Calculations on Zr4NiRu (I422, #97) with r²SCAN yield a V/N of 19.3 Å³ per atom. With GGA-PBEsol, we obtain for AuGeP (P3m1, #156) a formation energy from the elements of 0.04 eV atom⁻¹. Calculations on BaGeF6 (R-3m) with HSE yield a computed band gap of 8.51 eV. With GGA-PBEsol, we obtain for In2GaAl2N5 (R3m, #160) a V/N of 12.6 Å³ per atom. Calculations on Na2MgSnBr6 (R3, #146) with vdW-DF yield a V/N of 32.2 Å³ per atom. With GGA-PBEsol, we obtain for Sr2CaBN3 (P4/mmm, #123) a harmonic average of the effective mass of holes over crystal directions of 0.621 m0. With GGA-PBEsol, we obtain for CdZn3Se4 (P-4m2, #115) (-1.5% biaxial strain in the (110) plane) a computed minimum direct energy gap of 0.938 eV. In the lab, CdZn3Se4 (alloy, F-43m) shows a band gap of 2.46 eV (film, 15 K, photoluminescence). Calculations on TiCuAl2 (P4/mmm, #123) with r²SCAN yield an a of 3.926 Å, a c-axis length of 3.751 Å, a ρ_calc of 4.749 g cm⁻³ and a mean nearest-neighbor separation of 2.715 Å. With GGA-PBEsol, we obtain for Pt3S2Se2Te2 (Cm, #8) a K0 of 61 GPa. Calculations on In4BNP4 (R3m, #160) with PET-OMAD-S (machine-learned potential) yield a V/N of 20.4 Å³ per atom. Calculations on CO2 (P43212) with PBEsol+D3(BJ) yield a computed band gap of 6.57 eV. With HSE, we obtain for Zn2Sn2GeO8 (C2) a computed band gap of 3.49 eV. Calculations on vacancy-ordered double perovskite cesium hafnium chloride with r²SCAN yield a formation energy from the elements of -2.35 eV atom⁻¹. With HSE06+D3(BJ), we obtain for Zr2S3Te (P3m1, #156) a C33 of 58.23 GPa, a C44 of 16.68 GPa and a polycrystalline Poisson's ratio ν (Hill average) of 0.218. Calculations on Ca2O2BrCl2 (C2/m, #12) with GGA-PBEsol yield a transverse sound velocity vt of the polycrystalline aggregate of 2.188 km s⁻¹ and a Debye temperature (elastic) of 264.9 K. With HSE, we obtain for beta-cristobalite-type germanium dioxide (I-42d, #122) a computed minimum direct energy gap of 6.030 eV. Experiment gives GeO2 (rutile, P42/mnm) a band gap of 4.6 eV (single crystal, spectroscopic ellipsometry). Calculations on spinel germanium nitride with HSE yield an a of 8.191 Å, a ρ_calc of 6.622 g cm⁻³, a mean nearest-neighbor separation of 1.915 Å, a shortest Ge–neighbor distance in the first coordination shell of 1.888 Å and a first-shell Ge bond distance (max.) of 1.984 Å. In experiments on it, a = 8.213 Å (γ, spinel) and the density is 6.57 g/cm³ (γ, spinel). Calculations on BeAg2PbO4 (I-4, #82) with MACE-MPA-0 (machine-learned potential) yield a lowest zone-center optical phonon frequency (negative if imaginary) of 50.13 cm⁻¹. With WC, we obtain for Al2SeS (P2/m, #10) a computed band gap of 1.48 eV. Calculations on Cu3TaS3Se (R3m, #160) with r²SCAN yield a computed minimum direct energy gap of 2.448 eV. Calculations on stannite-type Cu2HgSnSe4 with LDA yield a formation energy from the elements of -0.25 eV atom⁻¹. Calculations on NbZnCu4 (F-43m, #216) with optB86b-vdW yield a density of electronic states g(E) within roughly 0.2 eV on either side of the Fermi level of 0.869 states/eV per atom. With GGA-PBEsol, we obtain for Cs5AuO2S (P4/mmm, #123) a V/N of 35.6 Å³ per atom. With HISS, we obtain for molybdenum monocarbide (Cmcm, #63) (on the lattice of MoB) a density of electronic states g(E) within roughly 0.2 eV on either side of the Fermi level of 0.306 states/eV per atom and a ⟨vF⟩ of 7.604 10⁵ m/s. Calculations on FePt2Hg (P4/mmm, #123) with PBEsol+DMFT yield a computed band gap of 0.00 eV. With vdW-DF2, we obtain for FrKCl2 (R-3m, #166) (remark: doubtful) a harmonic average of the effective mass of holes over crystal directions of 1.559 m0. Calculations on HfZrTi2Ni4Ge4 (Pm) (+1.12% shear strain between [010] and [001]) with HSE yield a mean nearest-neighbor separation of 2.422 Å, a shortest Zr–neighbor distance in the first coordination shell of 2.494 Å and a first-shell Zr bond distance (max.) of 2.534 Å. Calculations on Ru2Al3 (I4/mmm, #139) (-3% biaxial strain in the (110) plane) with r²SCAN yield a V/N of 12.9 Å³ per atom. Calculations on Ga3B2P5 (Imm2, #44) with r²SCAN yield a formation energy from the elements of -0.35 eV atom⁻¹. With PBEsol+D3, we obtain for Cs3F2Br (P-3m1) (-1.5% biaxial strain in the (10-10) plane) a strain energy of 1.344 meV per atom and an average in-plane normal stress (+ tensile, − compressive) of -0.463 GPa. Calculations on TiRh7 (Fm-3m, #225) (+2% biaxial strain in the (001) plane) with HSE yield a density of electronic states g(E) within roughly 0.2 eV on either side of the Fermi level of 0.836 states/eV per atom, a strain energy of 14.25 meV per atom and an average in-plane normal stress (+ tensile, − compressive) of 8.027 GPa. Calculations on YAgPb2S4 (P2/m, #10) with TM yield a V/N of 23.5 Å³ per atom.